Simulation summary

Crystal	Space group	System	Theory	Remark	Result	experiment
Ga<sub>2</sub>In<sub>3</sub>N<sub>5</sub>	No. 44	neutral Ga-on-In antisite defect (GaIn) (site 1 of 2), 30-atom cell, from the pure elements	DFT (PBEsol)	-	formation energy E<sub>f</sub> -1.06 eV	-
weberite-type TaGd<sub>3</sub>O<sub>7</sub>	No. 20	F replacing O (FO) (site 3 of 5), 1 in 28	DFT (PBEsol)	-	net μ<sub>spin</sub> per cell 83 μB; largest local magnetic moment (spin contribution) 6.806 μB	-
(001)-oriented scheelite samarium vanadate surface	-	11.3 Å film	DFT (PBEsol)	-	work function φ 6.39 eV	-
Zr5Sn3C	P63/mcm	neutral Zr vacancy (17-fold site), 36-atom cell	r2SCAN meta-GGA	doubtful: the average over energy may be far from the value at the Fermi level itself, and can even change the other way	near-Fermi-level density of states (DOS, window half-width ≈ 0.4 eV) 0.542 states/eV per atom	-
In<sub>4</sub>CuMg	No. 140	-	r2SCAN meta-GGA	-	near-Fermi-level density of states (DOS, window half-width ≈ 0.4 eV) 0.277 states/eV per atom	-
MnTi<sub>2</sub>Te<sub>6</sub>	No. 164	neutral Te vacancy (VTe) (site 1 of 3), 36-atom cell	rVV10	-	near-Fermi-level density of states (DOS, window half-width ≈ 0.4 eV) 0.593 states/eV per atom; spin polarisation near the Fermi level -1.53 %; net μ<sub>spin</sub> per cell 13.75 μB; largest local magnetic moment (spin contribution) 3.559 μB	-
PtSc<sub>6</sub>Se<sub>2</sub>	No. 189	-	SevenNet-0 (machine-learned potential)	-	E<sub>form</sub> -1.05 eV atom⁻¹	-
Ni<sub>4</sub>Pt<sub>4</sub>Co	No. 139	-	EAM (force field)	-	isotropic shear modulus μ (Hill approximation) 56.65 GPa; VRH-averaged elastic modulus E 155.9 GPa; elastic tensor component C<sub>11</sub> 302.1 GPa; elastic tensor component C<sub>12</sub> 139.9 GPa; elastic tensor component C<sub>13</sub> 189.6 GPa; elastic tensor component C<sub>33</sub> 250.7 GPa	-
(010)-oriented Bi<sub>2</sub>SnBa surface	No. 63	12.3 Å film	DFT (PBEsol)	-	surface energy γ 0.49 J/m²	-
MgTa2O6	P42/mnm	Te substituting for Mg, 1 in 4	r2SCAN meta-GGA	doubtful: the moment doesn't fit the electron count, so bands are partly filled on this k-mesh	theoretical largest energy gap near the Fermi level 2.173 eV; theoretical HOMO-LUMO gap 0.000 eV	undoped MgTa2O6 (P42/mnm): band gap = 4.28 eV (absorption edge in optical transmission)
(100)-oriented Sb<sub>6</sub>S<sub>2</sub>Te<sub>7</sub> surface	No. 12	8.3 Å film	HSE06 hybrid DFT	-	electron affinity χ 3.87 eV	-
(110)-oriented Al<sub>2</sub>La<sub>3</sub>Mg surface	No. 123	7.9 Å film	r2SCAN meta-GGA	-	theoretical band gap 0.00 eV	-